| Crystal | Symmetry | System | Theory | Remark | Result | lab value |
|---|---|---|---|---|---|---|
| triclinic LuMoO4Cl | P-1 | - | DFT (PBEsol) | - | computed smallest direct gap 3.119 eV | - |
| tetragonal ZrTiSi | P4/nmm | - | DFT (r2SCAN) | - | basal-plane resistivity due to electron-phonon scattering at 300 K 30.75 micro-ohm cm; ρ_ph(300 K) along c 86.99 micro-ohm cm; λ 0.453; electron mean free path at 300 K 3.367 nm | - |
| trigonal SrMg2P2 | P-3m1 | +2.4% uniaxial strain along [0001] | DFT (r2SCAN) | - | average transverse strain -0.413 % | - |
| orthorhombic MnCoNi4 | Pmm2 | - | DFT (PBEsol) | without LO-TO splitting | highest Γ-point phonon frequency 286 cm^-1 | - |
| tetragonal ZrInSi2 | P4/mmm | on the lattice of ZrInAl2 | DFT (LDA) | doubtful | average electron speed at the Fermi level 6.199 10⁵ m/s | - |
| orthorhombic Ga2TaAsO8 | Cmmm | - | DFT (LDA) | - | computed band-gap energy 1.00 eV | - |
| hexagonal SrPt2Zn3 | P6/mmm | +1.12% shear strain between [11-20] and [1-100] | PET-MAD-S 1.6 (machine-learned potential) | without LO-TO splitting | highest Γ-point phonon frequency 227 cm^-1 | - |
| rhombohedral AlB3As4 | R3m | at 10 GPa | HSE12 | - | V/N 14.5 Å³ per atom | - |
| monoclinic MgCd2Zn3S6 | Cm | - | DFT (PBEsol) | - | ΔE_f -0.84 eV/atom | - |
| SrPtAl3 | I4mm | - | sX-LDA | - | mean density of states in a window of roughly ±0.2 eV centred on E_F 0.389 states/eV per atom | - |
| orthorhombic Au2GeSe3 | Imm2 | - | r2SCAN+SOC | - | ΔE_f -0.03 eV/atom | - |
| monoclinic HfTi3O8 | P2/m | - | GAM | - | ΔE_f -2.67 eV/atom | - |
| tetragonal TiMo7 | P4/mmm | -2% biaxial strain in the (001) plane | PET-OMat-S (machine-learned potential) | - | lowest optical-branch frequency at the BZ center (negative for an imaginary mode) 151.8 cm^-1 | - |
| rhombohedral Cd3Sb2S4Te2 | R-3m | - | hybrid DFT (HSE06) | - | m_e* 0.35 mₑ | - |
| GaAl2N3 | Imm2 | - | hybrid DFT (HSE06) | - | computed smallest direct gap 4.591 eV | GaAl2N3 (alloy, P63mc): band gap = 4.87 eV (film, optical transmittance and reflectance) |
| tetragonal LiSr2AgO4 | P4/mmm | - | AM05 | - | ΔE_f -1.92 eV/atom | - |
| tetragonal Ni4Zn3Al | I4/mmm | - | r2SCAN+rVV10 | - | mean density of states in a window of roughly ±0.2 eV centred on E_F 0.332 states/eV per atom | - |
| orthorhombic K2AuBr2Cl2 | Cmmm | - | MACE-MPA-0 (machine-learned potential) | - | V/N 33.9 Å³ per atom | - |
| half-Heusler LaPdBi | - | - | PET-OMAD-S (machine-learned potential) | - | longitudinal sound velocity v_l (polycrystalline) 3.389 km/s; aggregate shear-wave velocity V_S 1.846 km/s; θ_D from the mean sound velocity 204.5 K | - |
| monoclinic Be2Cl3I | Cm | - | CAM-B3LYP | - | computed smallest direct gap 9.348 eV | - |
| Mn2GeSe4 | Cmmm | on the lattice of Mn2SnSe4 | DFT (PBEsol) | - | computed band-gap energy 0.00 eV | - |
| K2NiF4-type distrontium titanate | - | - | vdW-DF-C09 | - | computed smallest direct gap 2.155 eV | - |
| trigonal MgHgS2 | P3m1 | - | DFT (r2SCAN) | without LO-TO splitting | highest Γ-point phonon frequency 328 cm^-1 | - |
| tetragonal RuRh3Sn8 | P422 | - | hybrid DFT (HSE06) | - | ΔE_f -0.45 eV/atom | - |
| hexagonal AgTi5 | P-6m2 | - | DFT (LDA) | - | mean density of states in a window of roughly ±0.2 eV centred on E_F 1.133 states/eV per atom | - |
| tetragonal MnFe2ZnN | P4/mmm | +1% biaxial strain in the (110) plane | PBEsol+DMFT | - | largest local d moment surviving at long times in the paramagnet 3.071 μB; largest instantaneous d-shell magnetic moment 3.334 μB | - |
| rhombohedral Zn3S2Te | R3m | - | DFT (PBEsol) | without LO-TO splitting | highest Γ-point phonon frequency 329 cm^-1 | - |
| cubic Ba2IrNiO6 | Fm-3m | - | hybrid DFT (HSE06) | - | V/N 13.0 Å³ per atom | - |
| rhombohedral MgCd2WO6 | R3 | - | DFT (r2SCAN) | - | V/N 11.6 Å³ per atom | - |
| tetragonal silver gallium disulfide | - | -1.5% biaxial strain in the (110) plane | hybrid DFT (HSE06) | - | cell length a 5.767 Å; unit-cell edge length c 10.31 Å; volumetric mass density 4.686 g/cm^3; mean nearest-neighbour (NN) spacing 2.345 Å; minimum first-shell coordination distance d_min of Ag 2.547 Å; longest Ag bond length in the first coordination shell 2.567 Å | unstrained AgGaS2 (I-42d): a = 5.757, c = 10.304 Å (X-ray diffraction); unstrained AgGaS2 (chalcopyrite, I-42d): density = 4.72 g/cm³ (X-ray) |
| tetragonal ScHfNi | P4/nmm | on the lattice of YHfNi | DFT (r2SCAN) | - | mean density of states in a window of roughly ±0.2 eV centred on E_F 0.952 states/eV per atom; isotropically averaged Drude plasma energy 2.890 eV; intraband plasma energy for polarisation parallel to the basal plane 2.918 eV; unscreened plasma frequency along c 2.835 eV; ρ × λ (directional average) 16.56 10⁻¹⁶ Ω m²; basal-plane resistivity scaling figure of merit (ρ_0λ) 16.90 10⁻¹⁶ Ω m² | - |
| orthorhombic SiGeO4 | P21212 | - | DFT (r2SCAN) | without LO-TO splitting | highest Γ-point phonon frequency 873 cm^-1 | - |